DFT results

When MnSe2Tl [I-4m2] is calculated with DFT-r2SCAN, the volume is 26.3 Å³/atom. We ran DFT-r2SCAN on C4FTl [P1] and found that its volume is 14.8 Å³/atom. Measurements on F7K3N2O6Sb2 (C2/m) find a volume of 15.31 Å³/atom (diffraction). When F7K3N2O6Sb2 [C2/m] is calculated with DFT-r2SCAN, the volume is 15.0 Å³/atom. When CrNbOF5 [P1] is calculated with r²SCAN+rVV10, the volume is 12.8 Å³/atom.